Computed values

At the r²SCAN level, Zn2SSe [P3m1, no. 156] (+1.6% biaxial strain parallel to (0001), zero out-of-plane strain) shows an average electron effective mass of 0.16 mₑ.

According to PBE, wurtzite GaN [P63mc] (+1.5% biaxial strain in the (0001) plane) has an average electron effective mass of 0.14 mₑ. In experiments on unstrained GaN (wurtzite, P63mc), the electron mass is 0.23 m_e (infrared spectroscopy).

According to LDA, CuPt-ordered InAlP2 [R3m] has an average electron effective mass of 0.31 mₑ.

According to PBEsol, LaTiNO2 [Pmma, no. 51] has an average electron effective mass of 0.53 mₑ.

According to PW91, a two-dimensional crystal of BiAsSe2Te (biaxially strained in plane by +2%) has an average electron effective mass of 0.09 mₑ.

At the r²SCAN level, the aluminum gallium oxide AlGa3O6 [R3, no. 146] shows an average electron effective mass of 0.30 mₑ.

According to PBEsol+D3(BJ), Ga5AlP6 [C222] (-2.4% biaxial strain in the (001) plane) has an average electron effective mass of 0.33 mₑ.

At the PBEsol level, the scandium lanthanum aluminum oxide Sc2LaAlO6 [R3, no. 146] (remark: doubtful) shows an average electron effective mass of 3.71 mₑ.

According to PBEsol, the gallium aluminum sulfide GaAlS3 [Cm, no. 8] has an average electron effective mass of 0.58 mₑ.

According to rev-vdW-DF2, Ge4SSe2Te [Cm, no. 8] has an average electron effective mass of 0.24 mₑ.

According to rev-vdW-DF2, YGaAl4N6 [Cm] has an average electron effective mass of 0.30 mₑ.

According to LDA+U, the magnesium zinc oxide MgZn2O3 [Cmc2_1, no. 36] (under +3% shear between [010] and [100]) has an average electron effective mass of 0.27 mₑ.

At the r²SCAN level, the magnesium zinc tin oxide MgZnSn4O10 [Amm2, no. 38] (+2% (001) biaxial strain) shows an average electron effective mass of 0.26 mₑ.

At the GLLB-SC level, α-Ga4GeO8 (under +6.75% shear between [010] and [001]) shows an average electron effective mass of 0.31 mₑ.

At the PBEsol level, ZnV2O6 [C2] (+1.5% uniaxial strain along [001], other dimensions held) shows an average electron effective mass of 3.15 mₑ.

At the PBE+D3(BJ) level, Cd2SSe [P3m1, no. 156] shows an average electron effective mass of 0.10 mₑ.

According to PBEsol, Hf3GeO8 [Cmmm, no. 65] (remark: doubtful) has an average electron effective mass of 0.75 mₑ.

According to PBEsol, SiO2 [C2/c] has an average electron effective mass of 0.55 mₑ. In experiments on SiO2 (amorphous), the electron mass is 0.5 m_e (film, tunnelling effective mass, thermally grown thin oxide, Fowler-Nordheim tunnelling).

According to PBEsol, LuTlPI [R3m, no. 160] has an average electron effective mass of 0.58 mₑ.

At the PBEsol level, MgZnO2 [P3m1] (+2% uniaxial strain along [0001], other dimensions held) (remark: doubtful: the differences between the cells may be largely numerical noise or rounding) shows an average electron effective mass of 0.25 mₑ.

According to r²SCAN+rVV10, 3R-MoS2 [R3m, no. 160] (uniaxial strain ∥ [11-20]: +1.6%) has an average electron effective mass of 0.64 mₑ. When MoS2 (P63/mmc) is measured, the electron mass is 0.85 m_e (approximate, electron-doped surface layer, density of order 1e13 cm-2, ARPES).

According to PBE, CuNbO2S [Cc, no. 9] (remark: doubtful: the gap is so narrow that the bands may be inverted) has an average electron effective mass of 0.85 mₑ.

According to mBJ, the silver bismuth gallium oxide Ag2BiGaO4 [P-3m1, no. 164] has an average electron effective mass of 0.45 mₑ.

According to r²SCAN, the barium yttrium indium selenide Ba2YInSe5 [Cmc2_1, no. 36] has an average electron effective mass of 0.24 mₑ.